Computed values

rSCAN gives Bi2O6Zn (C2/m) (remark: doubtful: it includes the strain energy of another functional's geometry) a formation energy of -0.93 eV per atom.
rev-vdW-DF2 predicts that Pt3Sc2Zn3Zr (Amm2) (remark: doubtful: it includes the strain energy of another functional's geometry) has a formation energy of -0.89 eV per atom.
GGA-PBEsol gives layered perovskite Nb2O7Sr2 (Cmc2_1) (-3% uniaxial strain along [100], other dimensions held) an electron effective mass of 1.06 electron masses.
PBEsol+D3(BJ) gives Br2ISi (C2/m) a calculated band gap of 3.34 eV.
GGA-PBEsol gives BrF3K4 (Pmmm) an electron effective mass of 0.49 electron masses.
AM05 gives Ag2S2SnTe (Cmc2_1) (+1.5% uniaxial strain along [100]) a volume of 26.8 Å³ per atom.
TASK gives H3Li3O3W (R3) a calculated band gap of 4.49 eV.
r²SCAN+D3(BJ) gives wurtzite SZn (+1.2% shear strain between [1-100] and [11-20]) an electron effective mass of 0.20 electron masses. In experiments on unstrained SZn (P63mc), the electron mass is 0.28 m_e (experimental value quoted from Madelung's 1992 compilation).
SevenNet-l3i5 (machine-learned potential) predicts that F6RbRuTl (F-43m) (remark: without LO-TO splitting) has a highest zone-center phonon of 536 cm⁻¹.
HSE gives Co6NiSi2Sn2 (P3m1) a calculated band gap of 0.00 eV.
GGA-PBEsol predicts that Mn3Si (Pm-3n) (on the lattice of Mo3Si) has a magnetic moment of 1.80 μB per atom.
GGA-PBEsol gives CuNi3S4 (P-43m) (remark: without LO-TO splitting) a highest zone-center phonon of 324 cm⁻¹.
r²SCAN predicts that Pt3Te2 (Cmcm) has a density of states within about 0.2 eV of the Fermi level of 0.523 states/eV per atom.
r²SCAN predicts that BN4Sc2Y (Pmmm) has a volume of 11.0 Å³ per atom.
HSE06+D3(BJ) predicts that C20H20AsF6O4S12 (P-1) (at 1 GPa) has a calculated band gap of 0.00 eV.
rMS-RPBEl gives Ta3TiMn8Al4 (Pm-3m) (remark: doubtful) a density of states within about 0.4 eV of the Fermi level of 0.637 states/eV per atom, a spin polarisation near the Fermi level of -96.19 % and a largest spin moment on one atom of 1.375 μB.